We ran r²SCAN on Zr2VReGe2 (P-4m2) (remark: without LO-TO splitting) and found that its top optical phonon is 303 cm-1.
We ran HSE on AgAlSe2O8 (C2/m) and found that its lattice constant a is 8.236 Å, its lattice constant b is 5.300 Å, its lattice constant c is 7.610 Å, its density is 4.208 g/cm³, its mean distance to the nearest neighbour is 1.708 Å and its β of the conventional cell is 88.26 °.
We ran GAM on Ni7Sn (Fm-3m) and found that its net moment is 0.37 μB/atom.
We ran SevenNet-l3i5 (machine-learned potential) on Zn7CuO8 (P4/mmm) (+2% biaxial strain in the (110) plane) and found that its volume is 10.3 Å³/atom.
We ran GGA-PBEsol on B5P2AsSb2 (Imm2) and found that its hole mass (harmonic mean over directions) is 0.239 m_e, its shear modulus (Hill average) is 114.0 GPa, its Young's modulus (Hill average) is 266.3 GPa, its Poisson's ratio (Hill average) is 0.168 and its Vickers hardness (empirical estimate) is 17.22 GPa.
We ran MS1 on BaAg2MnSe4 (I222) (on the lattice of BaAg2MnS4) and found that its net moment is 0.42 μB/atom.
When Mo5Ge3 (I4/mcm) (-0.75% uniaxial strain along [001]) is calculated with HISS, the density of states within about 0.4 eV of the Fermi level is 0.464 states/eV per atom.
When MnTi3O8 (R-3m) is calculated with rev-vdW-DF2, the net moment is 0.25 μB/atom.
We ran SevenNet-l3i5 (machine-learned potential) on YSc2As3 (I4/mmm) and found that its volume is 22.2 Å³/atom.
When YFeB (P4/nmm) is calculated with GGA-PBEsol, the density of states within about 0.2 eV of the Fermi level is 1.024 states/eV per atom, the spin polarisation near the Fermi level is -18.33 %, the shear modulus (Hill average) is 45.98 GPa, the Young's modulus (Hill average) is 113.3 GPa, the elastic constant C11 is 139.5 GPa and the elastic constant C12 is 30.14 GPa.
When Sc4SbTe3S (Cm) is calculated with SevenNet-l3i5 (machine-learned potential), the energy of formation is -1.30 eV/atom.
We ran r²SCAN on Au7Cu (I4/mmm) and found that its volume is 16.9 Å³/atom.
We ran PBEsol+SOC on PtNi2Cu2Al5 (P4mm) and found that its density of states within about 0.2 eV of the Fermi level is 0.310 states/eV per atom.
When SrPb2Br6 (R-3m) is calculated with rVV10, the lowest optical phonon at the zone centre (negative if imaginary) is 17.84 cm⁻¹.
As measured, Mn2VAl (Fm-3m) has a = 5.897 Å. When Heusler Mn2VAl (Fm-3m) is calculated with GGA-PBEsol (remark: doubtful), the lattice constant a is 5.740 Å, the density is 6.596 g/cm³ and the mean distance to the nearest neighbour is 2.485 Å.
We ran rSCAN on CsAu (Pm-3m) (at 8 GPa) and found that its hole mass (harmonic mean over directions) is 0.065 m_e.
When Mg7MnO8 (P4/mmm) is calculated with TASK, the net moment is 0.31 μB/atom.
When Rb5CuBiP (R3m) is calculated with HSE, the volume is 38.2 Å³/atom.
When PbVO3 (P21/m) (no spin) is calculated with r²SCAN, the lattice constant a is 6.163 Å, the lattice constant b is 3.940 Å, the lattice constant c is 6.261 Å, the density is 7.025 g/cm³ and the mean distance to the nearest neighbour is 1.878 Å.
We ran PET-MAD-S 1.6+D3(BJ) (machine-learned potential) on CsIBr2 (P63/mmc) (remark: doubtful: it relaxed to a cell whose proportions differ from the given one's by over 8%; without LO-TO splitting) and found that its top optical phonon is 209 cm-1.
We ran GGA-PBEsol on Mn2IrCo2CuAl2 (P-4m2) (P-4m2 order with 100% unlike pairs) and found that its volume is 12.1 Å³/atom.
When RuCo4Al5 (Cmmm) (-2.4% biaxial strain in the (001) plane, other dimensions held) is calculated with MACE-MPA-0 (machine-learned potential), the energy relative to the unstrained cell is 20.95 meV/atom and the mean in-plane stress, positive in tension is -12.42 GPa.
When BiAs2InSe2Te4 (Pm) is calculated with LDA (remark: doubtful: it includes the strain energy of another functional's geometry), the energy of formation is -0.10 eV/atom.
When NiCu4 (P42/m) (at 12 GPa) is calculated with r²SCAN, the density of states within about 0.4 eV of the Fermi level is 0.430 states/eV per atom.